* K3Fe2(PO4)3 (C2/c): r²SCAN+U volume 14.2 Å³ per atom
* Br4CuNi (Pc, monoclinic): r²SCAN+U+rVV10 volume 23.9 Å³ per atom
* Cs2F4V (I4/mmm, tetragonal): DFT (PBEsol) volume 18.6 Å³ per atom
* Ba3Cl9Sr2 (P21/m, monoclinic), spin-restricted: r²SCAN+rVV10 volume 28.9 Å³ per atom
* CsAuO2 (Cmcm): DFT (PBE) volume 26.0 Å³ per atom
* YV2B6 (Immm): DFT (PBE) volume 9.6 Å³ per atom
* Ruddlesden–Popper O10Sr4Ti3: DFT (PBE) volume 12.9 Å³ per atom
* CeGeHHf (P4/nmm, tetragonal): DFT (PBE) volume 18.1 Å³ per atom
* NaBTeO5 (C2): DFT (r2SCAN) volume 10.1 Å³ per atom
* Li2MgSn (Fm-3m, cubic): DFT (r2SCAN) volume 18.4 Å³ per atom
* Cr2Mn3O8 (P1, triclinic): DFT (r2SCAN) volume 9.8 Å³ per atom
* F5KNi (P21, monoclinic): DFT (r2SCAN) volume 13.2 Å³ per atom
* BaFeO6Si2 (I4/mmm, tetragonal): r²SCAN+rVV10 volume 13.9 Å³ per atom
* RbZnP (P63/mmc): r²SCAN+rVV10 volume 25.6 Å³ per atom
* AuCa3Tl (I4mm, tetragonal): DFT (r2SCAN) volume 29.3 Å³ per atom
* Lu2Ru3Si5 (Ibam, orthorhombic): DFT (r2SCAN) volume 15.8 Å³ per atom; vs measured: Lu2Ru3Si5 (P4/mnc): volume 15.69 Å³/atom (diffraction)